Calculated properties

Zn4HfSnO8 [P2/m], neutral oxygen vacancy defect (v(O)) (next to 1 Hf and 2 Zn), 28-site supercell / DFT-LDA / calculated widest band gap in the vicinity of the Fermi level: 0.943 eV / calculated energy gap between occupied and unoccupied states: 0.943 eV
Rb5CuSb2 [R-3m], europium substituting for rubidium (Eu(Rb)) (next to 8 Rb and 6 Sb), 1 in every 20 substituted / LC-ωPBE (remark: doubtful) / calculated widest band gap in the vicinity of the Fermi level: 4.335 eV / calculated energy gap between occupied and unoccupied states: 4.335 eV
tetradymite-type Sb2SeTe2, arsenic substituting for antimony (As(Sb)), As doping level: 12.5% / HSE06+D3 / calculated widest band gap in the vicinity of the Fermi level: 0.366 eV / calculated energy gap between occupied and unoccupied states: 0.366 eV [lab value: undoped Sb2SeTe2 (R-3m): band gap = 0.34 eV (296 K, optical transmission)]
BaB2PbO6 [R-3], phosphorus substituting for oxygen (P(O)), 1 in every 24 substituted / GGA-PBEsol / calculated widest band gap in the vicinity of the Fermi level: 0.968 eV / calculated energy gap between occupied and unoccupied states: 0.968 eV
Rb3OI [Pm-3m], Se substituting for I, 1 in 8 / GGA-PBEsol / calculated widest band gap in the vicinity of the Fermi level: 0.876 eV / calculated energy gap between occupied and unoccupied states: 0.000 eV
HfGe4SiN8 [R3m], neutral N vacancy (next to 4 Ge), 28-atom cell / HSE / calculated widest band gap in the vicinity of the Fermi level: 0.366 eV / calculated energy gap between occupied and unoccupied states: 0.000 eV
La2FeAlO6 [I4/m], neutral Fe vacancy, 40-atom cell / HSE (remark: not the ground state; doubtful: the run may have ended in a false, metastable or unconverged electronic or spin state) / calculated widest band gap in the vicinity of the Fermi level: 2.345 eV / calculated energy gap between occupied and unoccupied states: 2.345 eV / total spin magnetic moment of the cell: 6 Bohr magnetons / highest spin moment of any atom: 2.000 Bohr magnetons
WMo2S3Se3 [P3m1], bismuth substituting for selenium (Bi(Se)) (site 2 of 3), 1 in every 12 substituted / MGGAC / calculated widest band gap in the vicinity of the Fermi level: 0.507 eV / calculated energy gap between occupied and unoccupied states: 0.000 eV
TeI4 [P-1], neutral iodine vacancy defect (v(I)) (site 4 of 4), 30-site supercell / B3LYP (remark: doubtful) / calculated widest band gap in the vicinity of the Fermi level: 1.347 eV / calculated energy gap between occupied and unoccupied states: 1.347 eV
Sc4HfTiO10 [Cm], cadmium substituting for scandium (Cd(Sc)) (site 1 of 4), 1 in every 12 substituted / DD-r²SCANH (remark: doubtful) / calculated widest band gap in the vicinity of the Fermi level: 3.138 eV
CaZrTi2O7 [C2], neutral oxygen vacancy defect (v(O)) (site 4 of 4), 33-site supercell / HSE / calculated widest band gap in the vicinity of the Fermi level: 3.486 eV / calculated energy gap between occupied and unoccupied states: 1.787 eV
CsRbTe [P4/nmm], neutral tellurium vacancy defect (v(Te)), 24-site supercell / HSE / calculated widest band gap in the vicinity of the Fermi level: 1.609 eV / calculated energy gap between occupied and unoccupied states: 1.032 eV
ScInAl2N4 [P3m1], neutral lithium interstitial defect (Li(i)), 32-site supercell / HSEsol / calculated widest band gap in the vicinity of the Fermi level: 2.463 eV / calculated energy gap between occupied and unoccupied states: 0.000 eV
BaMg2SbBi [P3m1], tin substituting for antimony (Sn(Sb)), 1 in every 9 substituted / GGA-PBEsol / calculated widest band gap in the vicinity of the Fermi level: 0.673 eV / calculated energy gap between occupied and unoccupied states: 0.000 eV
Cd2HgZn3Se6 [P3m1] / HSE / calculated widest band gap in the vicinity of the Fermi level: 1.130 eV / calculated energy gap between occupied and unoccupied states: 1.130 eV
Cu2SiTe3 [Fdd2] / sX-LDA / calculated widest band gap in the vicinity of the Fermi level: 0.683 eV / calculated energy gap between occupied and unoccupied states: 0.683 eV
K2CdSn [Cmcm], neutral tin self-interstitial (Sn(i)), 32-site supercell / HSE12s (remark: doubtful) / calculated widest band gap in the vicinity of the Fermi level: 0.213 eV / calculated energy gap between occupied and unoccupied states: 0.213 eV
AuPS2, 2D sheet / HSE / calculated widest band gap in the vicinity of the Fermi level: 1.737 eV / calculated energy gap between occupied and unoccupied states: 1.737 eV
Cu3NbS2Te2 [Cmm2], neutral copper on the niobium site (Cu(Nb)), 32-site supercell / HSE / calculated widest band gap in the vicinity of the Fermi level: 1.193 eV / calculated energy gap between occupied and unoccupied states: 0.099 eV
Cd3Hg2S2Se3 [R3m] / HISS / calculated widest band gap in the vicinity of the Fermi level: 1.190 eV / calculated energy gap between occupied and unoccupied states: 1.190 eV
Hf2SnS2Se4 [P3m1], phosphorus substituting for selenium (P(Se)) (site 2 of 4), 1 in every 16 substituted / r²SCAN+D3(BJ)-ATM (remark: doubtful: the moment doesn't fit the electron count, so bands are partly filled on this k-mesh) / calculated widest band gap in the vicinity of the Fermi level: 0.333 eV / calculated energy gap between occupied and unoccupied states: 0.000 eV
karrooite (MgTi2O5) [Cmcm] / r²SCAN+rVV10 / calculated widest band gap in the vicinity of the Fermi level: 3.313 eV / calculated energy gap between occupied and unoccupied states: 3.313 eV [lab value: band gap = 3.6 eV (298 K)]
rock-salt ZnO [Fm-3m], Sn substituting for Zn, 1 in 27 / DFT-LDA (remark: doubtful) / calculated widest band gap in the vicinity of the Fermi level: 0.510 eV [lab value: undoped ZnO (hexagonal, P63mc): band gap = 3.3 eV]
Pb7S3Se4 [C2/m], neutral sulfur on the selenium site (S(Se)) (site 2 of 2), 42-site supercell / MS-PBEl / calculated widest band gap in the vicinity of the Fermi level: 0.533 eV / calculated energy gap between occupied and unoccupied states: 0.533 eV
Cd3Zn2S4Te [Imm2], neutral cadmium vacancy defect (v(Cd)) (site 3 of 3), 30-site supercell / AM05 / calculated widest band gap in the vicinity of the Fermi level: 1.155 eV / calculated energy gap between occupied and unoccupied states: 0.000 eV
Cd4SSeTe2 [P-4m2] / DD-r²SCANH / calculated widest band gap in the vicinity of the Fermi level: 1.651 eV / calculated energy gap between occupied and unoccupied states: 1.651 eV
InGa5Al2Sb8 [P1] / r²SCAN / calculated widest band gap in the vicinity of the Fermi level: 0.271 eV / calculated energy gap between occupied and unoccupied states: 0.271 eV
Cu2ZnSiS4 [Pc], Ga substituting for Si, 1 in 4 / DFT-LDA / calculated widest band gap in the vicinity of the Fermi level: 1.467 eV / calculated energy gap between occupied and unoccupied states: 0.000 eV [lab value: undoped Cu2ZnSiS4 (β): optical gap = 3.2 eV (powder, approximate, edge from α/β mixture, diffuse reflectance)]
Al3B5N5P3 [P1] / r²SCAN+D3(BJ) / calculated widest band gap in the vicinity of the Fermi level: 0.974 eV / calculated energy gap between occupied and unoccupied states: 0.974 eV
Sc3InAl3N7 [Cm], neutral O interstitial, 42-atom cell / HSE / calculated widest band gap in the vicinity of the Fermi level: 2.945 eV / calculated energy gap between occupied and unoccupied states: 2.945 eV
In5Ga3TeSe7 [P3m1], neutral selenium vacancy defect (v(Se)) (site 7 of 7), 48-site supercell / HISS+SOC / calculated widest band gap in the vicinity of the Fermi level: 0.359 eV / calculated energy gap between occupied and unoccupied states: 0.359 eV
MgCd2Hg2S5 [Imm2], neutral sulfur self-interstitial (S(i)), 30-site supercell / HSE / calculated widest band gap in the vicinity of the Fermi level: 1.471 eV / calculated energy gap between occupied and unoccupied states: 1.471 eV